Computed values

formula & space group & case & method & remark & result & lab value \\
\hline
TaVO$_{5}$ & No. 62 & W substitutional on vanadium, 1/4 substitution & hybrid DFT (HSE06) & - & theoretical widest gap near the Fermi level 3.202 eV; theoretical gap between filled and empty levels 0.000 eV & - \\
diamond cubic Si(1 1 1) surface & - & 6.3 Å slab, dangling bonds saturated with H & DFT (PBE) & - & ionization potential 4.94 eV & - \\
MnBi$_{2}$Se$_{2}$Te$_{2}$ & No. 166 & nanosheet, 1L nanosheet & DFT (LDA) & - & ionization potential 4.90 eV & - \\
2H-BaMnO3 & P63/mmc & - & hybrid DFT (HSE06) & not the ground state & largest spin moment on one atom 2.926 μB & ordered moment = 1.31 μB (for Mn, 1.7 K, neutron powder diffraction) \\
Hg2Zn3S4Se & Imm2 & - & DFT (LDA) & - & hole mass (harmonic mean over directions) 0.154 m_e; shear modulus (Hill average) 25.41 GPa; Young's modulus (Hill average) 68.47 GPa; Poisson's ratio (Hill average) 0.347; longitudinal speed of sound in a polycrystal 4.187 km/s & - \\
MoN & No. 194 & - & DFT (r2SCAN) & - & lattice constant a 2.850 Å; lattice constant c 11.40 Å & - \\
Nb2Cr2CN & P4mm & - & DFT (PBEsol) & without LO-TO splitting & top optical phonon 643 cm⁻¹ & - \\
Sn$_{5}$SiGe$_{6}$ & No. 156 & - & GFN1-xTB (tight binding) & - & elastic constant C44 16.20 GPa & - \\
Li$_{3}$InGa & No. 160 & - & DFT (PBEsol) & - & theoretical band gap 0.00 eV & - \\
Sn3MgO4 & Amm2 & sheet, 2 layers & vdW-DF & doubtful & mean electron mass 0.45 electron masses & - \\
Sn2GeSiO8 & P2 & Al substituting for Ge, 1 in 4 & MACE-MPA-0 (machine-learned potential) & - & substitution energy -2.97 eV & - \\
SrPbHfTiO6 & I-4 & - & DFT (PBEsol) & doubtful: it includes the strain energy of another functional's geometry & energy of formation -2.87 eV per atom & - \\